First-principles data

At the DFT-r2SCAN level, ordered Sc0.75Al0.25N [R-3m, no. 166] (-1% (0001) biaxial strain) shows a volume per atom of 10.5 Å3/atom.
According to DFT-r2SCAN, lead diselenide [Pa-3, no. 205] has a volume per atom of 31.5 Å3/atom.
At the PET-MAD-S 1.6 (machine-learned potential) level, ScCu4Al [F-43m, no. 216] shows a volume per atom of 13.6 Å3/atom.
According to MACE-MPA-0 (machine-learned potential), Pd3Sn4 [C2/m, no. 12] has a volume per atom of 21.2 Å3/atom.
At the PET-OMat-S (machine-learned potential) level, Y4TiAl5 [P4/mmm] shows a volume per atom of 21.9 Å3/atom.
According to DFT-PBEsol, B3As2Sb [Imm2, no. 44] (-1.2% (010) biaxial strain) has a volume per atom of 14.7 Å3/atom.
At the vdW-DF2 level, BaSrGe [F-43m, no. 216] shows a volume per atom of 43.2 Å3/atom.
According to PET-OMAD-S (machine-learned potential), alpha-cristobalite-like carbon dioxide has a volume per atom of 7.5 Å3/atom. Experiment gives CO2 (Pa-3) a volume of 14.82 Å³/atom (150 K, diffraction).